Computed values

cubic NbW [Fd-3m] by PET-OMAD-S (machine-learned potential) -> atomic volume 17 Å^3/atom
Co2N [Pnnm], +1.8% shear strain between [010] and [100] by PET-OMat-S (machine-learned potential) -> total energy per atom referenced to zero strain 1.515 meV atom⁻¹, shear stress component 2.929 GPa
Ca2LaTaO6 [R-3], +0.8% biaxial strain in the (0001) plane by HSE06 hybrid DFT -> theoretical direct band gap 5.105 eV
orthorhombic Al₃BP₄ [Pmm2] by SevenNet-0 (machine-learned potential) -> atomic volume 18 Å^3/atom
hexagonal BiCuO₂ [P6₃/mmc] by SevenNet-l3i5+D3(BJ) (machine-learned potential) -> atomic volume 17 Å^3/atom
ZrRu3C [Pm-3m] by MACE-MPA-0 (machine-learned potential) -> atomic volume 14 Å^3/atom
monoclinic K₃BrCl₂F₆ [C2/m] by DFT-LDA (remark: doubtful) -> mh* (harmonic average over directions) 3.278 m_e
rhombohedral Ti₂ZnAl₃ [R-3m] by r2SCAN meta-GGA -> atomic volume 15 Å^3/atom
orthorhombic CaAuC₂ [Amm2], using the CaNiC₂ cell parameters by HSE06 hybrid DFT -> D(E) averaged from about 0.2 eV below to about 0.2 eV above EF 0.140 states/eV per atom
tetragonal Ti₃Cu₂ [I4/mmm], P = 4 GPa by DFT-LDA -> D(E) averaged from about 0.2 eV below to about 0.2 eV above EF 0.963 states/eV per atom
AuIrS2 [R-3m] by r2SCAN meta-GGA -> theoretical direct band gap 1.642 eV
trigonal Pb₃Hg₂ZnS₆ [P3m1] by MS0 -> atomic volume 29 Å^3/atom
HIrS2 [P3m1] by r2SCAN meta-GGA -> ΔEf -0.4 eV/atom
rhombohedral Hf₂Pt₃Al [R-3m] by HSE12s+SOC -> theoretical band gap Eg 0.0 eV
trigonal MgZn₂F₆ [P-31m], P = 16 GPa by r2SCAN meta-GGA -> atomic volume 10 Å^3/atom
tetragonal Cd₂OTe [I-42d], under biaxial strain of +3% in the (001) plane, other dimensions fixed by r2SCAN+rVV10 -> theoretical band gap Eg 0.0 eV
tetragonal YInSc₂Te₂ [P4mm] by r2SCAN meta-GGA -> mass density 5.732 g/cm3, average nearest-neighbour interatomic distance 3.037 Å, average bond length from Y to its 5 closest atoms 3.269 Å, average bond length from In to its 5 closest atoms 3.264 Å
BeCdGeSO3 [P1] by r2SCAN+D3(BJ) (remark: doubtful: it includes the strain energy of another functional's geometry) -> alloy formation enthalpy from the I-4 parent compounds BeCdGeO₄ and BeCdGeS₄ 7.048 meV atom⁻¹
tetragonal FeCo₂Sn₄ [I4/mmm] by r2SCAN meta-GGA -> net spin moment 0.4 μB per atom
hexagonal ZrPtGa [P6₃/mmc], +1.5% [11-20] uniaxial strain, lateral dimensions fixed by r2SCAN meta-GGA -> D(E) averaged from about 0.2 eV below to about 0.2 eV above EF 0.553 states/eV per atom, total energy per atom referenced to zero strain 3.599 meV atom⁻¹, tension-positive uniaxial stress 4.352 GPa
tetragonal ordered Li₀.₅Na₀.₅AlS₂ [I-4] by revTPSS -> theoretical band gap Eg 4.0 eV
orthorhombic ordered Cd₀.₂₅Zn₀.₇₅Se₀.₂₅Te₀.₂₅S₀.₅ [Amm2] by PET-MAD-S 1.6 (machine-learned potential) -> atomic volume 24 Å^3/atom
tetragonal zinc selenide (ZnSe) [P4₂/mnm] by SevenNet-0 (machine-learned potential) -> ΔEf -0.7 eV/atom; vs observed: ZnSe (stilleite, F-43m): formation enthalpy = -163 kJ/mol
rhombohedral Sc₄Au₃In [R-3m] by PET-OMat-S (machine-learned potential) -> atomic volume 20 Å^3/atom
tetragonal PtAu₂In [I-4m2] by DFT (PBEsol) -> ρ(300 K) 10 μΩ-cm
rhombohedral V₃Mo₃Pd₂ [R32] by r2SCAN meta-GGA -> min. optical phonon freq. at Γ (imag. as negative) 102.8 1/cm
rhombohedral CdAlPS [R3m] by r2SCAN meta-GGA -> mh* (harmonic average over directions) 0.375 m_e
HfNi5 [Cmmm], -1.5% biaxial strain in the (100) plane by PET-OMAD-S (machine-learned potential) -> total energy per atom referenced to zero strain 4.370 meV atom⁻¹, mean in-plane normal stress in the tension-positive convention -4.131 GPa
tetragonal silver gallium sulfide by r2SCAN+D3(BJ) -> min. optical phonon freq. at Γ (imag. as negative) 31.43 1/cm, average ε∞ 6.253, direction-averaged n(0) 2.501; vs observed: electronic permittivity = 5.7 (optical reflectivity), refractive index = 2.32 (chalcopyrite)
tetragonal ordered GaP₀.₂As₀.₈ [I-4m2] by MS1 -> conduction-band effective mass 0.05 m_e
trigonal WV₃S₆Te₂ [P3m1] by HSE12s -> largest local spin magnetic moment μ_spin 1.486 Bohr magnetons
monoclinic BaHfAs₂O₈ [C2/m] by r2SCAN+D3(BJ)-ATM -> min. optical phonon freq. at Γ (imag. as negative) 28.98 1/cm, average ε∞ 3.063, direction-averaged n(0) 1.750